Simulation summary

[HSE06 hybrid DFT] In₃Al₃P₂As₄ (space group No. 156), neutral As on the In site (AsIn) (site 2 of 3), supercell of 48 atoms: calculated widest gap in the density of states around E_F = 0.722 eV, calculated occupied-unoccupied gap = 0.722 eV
[DFT (PBEsol)] Pb₂CdSe₂Te (space group No. 164), neutral Cd on the Pb site (CdPb), 24-site supercell, all Δμ = 0 relative to the elemental phases: formation enthalpy = 0.25 eV
[r2SCAN meta-GGA] Mg₂CuAs₂O₈ (space group No. 2), neutral Mg vacancy defect (VMg), supercell of 26 atoms: average displacement of first-nearest-neighbor atoms away from the defect site = 0.247 angstrom, maximum host-atom displacement = 0.910 angstrom
[PET-OMAD-S (machine-learned potential)] In₂Ga₂AlAs₅ (space group No. 119): volume = 24.9 Å^3/atom
[OFR2] BaAgAsTe₃ (space group No. 11), La incorporated on the Ba sublattice (LaBa), substitution level 1/4: calculated occupied-unoccupied gap = 0.000 eV
[HSE06 hybrid DFT] Sr₂ZrTiO₆ (space group No. 12): calculated widest gap in the density of states around E_F = 4.165 eV, calculated occupied-unoccupied gap = 4.165 eV
[SOGGA] Ag5Al (space group Cmmm), (010) surface, 12.1 Å film: calculated E_g = 0.00 eV
[rVV10] Zr₂TaS₅Te (space group No. 8): volume = 23.7 Å^3/atom
[rVV10] ZnP2O4H4 (space group Pmma), neutral H vacancy (site 1 of 2), 44-atom cell: total magnetic moment per cell = 1 Bohr magnetons, maximum atom-resolved spin moment = 0.111 Bohr magnetons
[MACE-MPA-0 (machine-learned potential)] Fe₃ZnAl₄ (space group No. 123), neutral Zn on the Fe site (ZnFe) (site 2 of 3), 32-site supercell, all Δμ = 0 relative to the elemental phases: formation enthalpy = 0.25 eV
[r2SCAN meta-GGA] CaLaAuZn (space group No. 216), Cu incorporated on the Au sublattice (CuAu), substitution level 1/8: substitution energy E_sub = 1.57 eV
[HSE06 hybrid DFT] Zr2Te (space group C2/m), neutral Zr-on-Te antisite (site 2 of 2), 36-atom cell, Zr-rich (remark: doubtful: it includes the strain energy of another functional's geometry): formation enthalpy = 1.81 eV
[r2SCAN meta-GGA] NbIrCo (space group No. 194), (112̄0) surface, 8.4 Å thick film: work function φ = 4.65 eV
[HSE06 hybrid DFT] GaAlPAs (space group No. 156), neutral As on the Al site (AsAl), supercell of 36 atoms: calculated widest gap in the density of states around E_F = 0.977 eV, calculated occupied-unoccupied gap = 0.977 eV
[rMS-RPBEl] RbKPb2I6 (space group R3), neutral K interstitial, 30-atom cell (remark: doubtful): total magnetic moment per cell = 0.334 Bohr magnetons, maximum atom-resolved spin moment = 0.028 Bohr magnetons
[r2SCAN meta-GGA] BaSrW₂O₈ (space group No. 119): electron band mass = 1.07 mₑ
[DFT-LDA] SnSi₂GeSe₈ (space group No. 5) (remark: doubtful): electron band mass = 0.81 mₑ
[HSE06 hybrid DFT] Co₂PdNi₂ (space group No. 139): DOS near E_F (about ±0.2 eV) = 0.446 states/eV per atom, spin polarization around the Fermi energy = -48.71 %, maximum atom-resolved spin moment = 2.229 Bohr magnetons
[SG4] Hf₂TiNi (space group No. 123), (110) surface, 8.8 Å thick film: DOS near E_F (about ±0.2 eV) = 1.277 states/eV per atom
[r2SCAN meta-GGA] BaSi₆ (space group No. 63), In incorporated on the Si sublattice (InSi) (site 2 of 3), substitution level 1/36: substitution energy E_sub = 0.08 eV
[DFT (PBEsol)] La₂In (space group No. 62), (001) surface, 9.8 Å thick film: average nearest-neighbor distance ⟨d_NN⟩ = 3.202 angstrom, slab thickness d between the centres of the outermost atoms = 8.092 angstrom, shortest interatomic contact = 3.136 angstrom
[DFT (PBEsol)] TiF₂ (space group No. 225): a = 5.097 angstrom, ρ = 4.306 g/cm3, average nearest-neighbor distance ⟨d_NN⟩ = 2.207 angstrom, average distance between F and its 4 nearest neighbours = 2.207 angstrom; vs expt.: a = 5.155 Å (diffraction); TiF2 (phase not stated): density = 3.7 g/cm³
[HSEsol] Y₂Ge₃N₄O₃ (space group No. 113), (100) surface, 3.9 Å thick film (remark: doubtful: it includes the strain energy of another functional's geometry): E_surf = 2.05 J m⁻²
[r2SCAN+SOC] WMoRhAl₅ (space group No. 123), Zn incorporated on the Al sublattice (ZnAl) (next to 6 Al, 2 Mo, 2 Rh and 2 W), substitution level 1/20 (remark: doubtful: it includes the strain energy of another functional's geometry): substitution energy E_sub = 0.67 eV